DFT results

crystal & symmetry & system & method & remark & work function [eV] & expt. \\
\hline
FeB-type TiSi & Pnma & (100) face, t$_{film}$ = 6.4 Å & LDA & - & 3.25 & - \\
1T-PtSe$_2$ & P-3m1 & 2D form, 3-layer slab & LDA+SOC & doubtful & 4.87 & - \\
rock-salt ZrN & Fm-3m & (110) surface, 9.7 Å film & PBE & - & 2.64 & ZrN (Fm-3m): work function 3.9 eV \\
MoN & P6$_3$/mmc & (10-10) face, t$_{film}$ = 12.4 Å & r2SCAN+rVV10 & - & 4.90 & MoN (phase not stated): work function 5.33 eV (capacitor top electrode material) \\
delafossite PdCoO$_2$ & R-3m & (11-20) face, t$_{film}$ = 4.3 Å & LDA & - & 5.06 & PdCoO2 (R-3m): work function 7.8 eV (single crystal, (0001) face, scanning tunnelling microscopy) \\
Fe & - & thin film exposing the (111) face, thickness ~8 Å, Ag replacing the outermost Fe atoms & PW91 & - & 4.20 & - \\
TaNbS$_2$Se$_2$ & - & neutral Se-on-S antisite defect (Se$_\text{S}$) in a sheet, simulation box of 36 atoms & PBEsol & - & 5.02 & - \\
PtNi$_3$ & C2/m & (110) face, t$_{film}$ = 8.8 Å & r²SCAN & - & 4.88 & - \\
PtCoO$_2$ delafossite & - & (11-20) face, t$_{film}$ = 5.6 Å & PBEsol & - & 4.92 & - \\
VWN$_2$ & Imm2 & (100) face, t$_{film}$ = 4.2 Å & r²SCAN & - & 4.12 & - \\
PtBi$_2$ & I4/mmm & (100) face, t$_{film}$ = 8.5 Å & PBE & - & 4.34 & - \\
YCl & - & S-for-Cl substitution (S$_\text{Cl}$) in a sheet, doped with 12.5% sulfur & PBEsol & doubtful & 4.29 & - \\
FePtNi & P3m1 & (11-20) face, t$_{film}$ = 5.3 Å & r²SCAN & - & 4.62 & - \\
RuCoNiSi$_6$ & Imm2 & (100) face, t$_{film}$ = 7.6 Å & LDA & - & 4.96 & - \\
NbSi$_2$ & - & thin film exposing the (0001) face, thickness ~9 Å, Ti replacing the outermost Nb atoms & r²SCAN & - & 3.86 & - \\
Sr2CuO4 & I4/mmm & (001) surface, 12.1 Å film & LDA & - & 4.11 & - \\
NiCo$_2$Ge$_2$ & P3m1 & (11-20) face, t$_{film}$ = 7.7 Å & PW91 & - & 4.57 & - \\
SiP & - & neutral P vacancy defect (Vac$_\text{P}$) (site 3 of 3) in a sheet, simulation box of 36 atoms & PBE+D4 & doubtful: the k-mesh, or the interpolation on it, may be too coarse & 5.21 & - \\
ZrGeSi & Fdd2 & (010) face, t$_{film}$ = 11.4 Å & optB88-vdW & - & 3.49 & - \\
CoSi$_2$ & - & thin film exposing the (111) face, thickness ~12 Å, V replacing the outermost Si atoms & PBE & - & 3.33 & - \\
CaLaCd2 & Fm-3m & (110) surface, 8.1 Å film & PBE & - & 3.20 & - \\
rock salt CdO & - & (001) face, t$_{film}$ = 9.4 Å & PBEsol & doubtful & 4.96 & - \\
orthorhombic Ni2AlBi & Pmn2_1, No. 31 & (100) surface plane, 7.9 Å thick & RPBE & - & 4.17 & - \\
HfVS$_4$ & P2/m & 2D form, 1-layer & LDA & - & 5.97 & - \\